DFT results

| Compound | Symmetry | System | Method | Remark | Result | experimental value |
|---|---|---|---|---|---|---|
| lithium metagermanate | Cmc2₁, orthorhombic | - | hybrid DFT (HSE06) | without LO-TO splitting | highest-frequency Γ mode without LO–TO splitting 820 cm⁻¹ | - |
| Heusler AlZrNi₂ | - | - | MACE-MPA-0 (a learned potential that was trained on PBE), at its own relaxed structure and not DFT's | - | enthalpy of formation -0.59 eV atom⁻¹ | - |
| perovskite terbium scandate | - | - | DFT-PBEsol | - | volume per atom 12.1 Å3/atom | volume = 12.39 Å³/atom (diffraction) |
| Sn₃Sc₅ | P6₃/mcm, hexagonal | - | revPBE+D3 | - | volume per atom 22.3 Å3/atom | volume = 22.85 Å³/atom (diffraction) |
| celestine (strontium sulfate) | Pnma, orthorhombic | - | vdW-DF-cx | - | enthalpy of formation -2.33 eV atom⁻¹ | formation enthalpy = -1453.2 kJ/mol (celestite, 298 K) |
| orthorhombic yttrium orthoferrite | - | - | RPBE | - | local spin moment on Fe 3.61 Bohr magnetons | - |
| full-Heusler TiRu₂Ge | - | - | HSEsol | - | unit-cell parameter a 5.973 angstrom | a = 6.034 Å (polycrystal, 300 K, powder X-ray diffraction) |
| vacancy-ordered double perovskite cesium hexaiodostannate | - | - | BLYP | - | unit-cell parameter a 12.567 angstrom | a = 11.628 Å (cubic, powder, 298 K, XRD Rietveld refinement) |
| pyrite-type osmium diselenide | - | - | r2SCAN+rVV10, corrected for spin-orbit coupling | - | enthalpy of formation -0.28 eV atom⁻¹ | formation enthalpy = -28.7 kcal/mol (298 K) |
| CoLaGe₃ | I4mm, tetragonal | - | PBE+D3 | - | volume per atom 18.2 Å3/atom | volume = 18.67 Å³/atom (diffraction) |
| double perovskite AgTlCs₂Br₆ | - | - | hybrid DFT (HSE06) | - | volume per atom 35.4 Å3/atom | - |
| Ba3MgTa2O9 | P-3m1 | on the r2SCAN structure | HISS | - | calculated lowest direct bandgap 5.83 eV | - |
| V₆BaO₁₁ | P6₃/mmc, hexagonal | - | BLYP | - | enthalpy of formation -2.56 eV atom⁻¹ | - |
| cesium bismuth bromide perovskite | - | - | HSE06+D3 | - | calculated band-gap energy 3.13 eV | optical gap = 2.46 eV (layered vacancy-ordered perovskite, powder, UV-vis reflectance) |
| L21 SnZrPd₂ | - | - | PET-MAD (a learned potential that was trained on r2SCAN), at its own relaxed structure and not DFT's | - | volume per atom 17.9 Å3/atom | - |
| smithsonite (zinc carbonate) | R3̄c, rhombohedral | - | MACE-MPA-0 (a learned potential that was trained on PBE), at its own relaxed structure and not DFT's | - | volume per atom 9.9 Å3/atom | volume = 9.39 Å³/atom (diffraction) |